Calculated properties

4H-SiC (P63mc), at 6 GPa
functional: Tersoff (force field)
volume: 10 Å³ per atom
observed: SiC (R3m) at ambient pressure: volume 10.33 Å³/atom (diffraction)

rock-salt AgBr (Fm-3m)
functional: AM05
volume: 24 Å³ per atom
observed: volume 24.07 Å³/atom (diffraction)